* hexagonal MoSSe in P6̄m2: PBE0@PBE theoretical band gap 1.86 eV [expt.: MoSSe (Janus 1H monolayer, P3m1): optical gap 1.75 eV (monolayer, 77 K, photoluminescence)]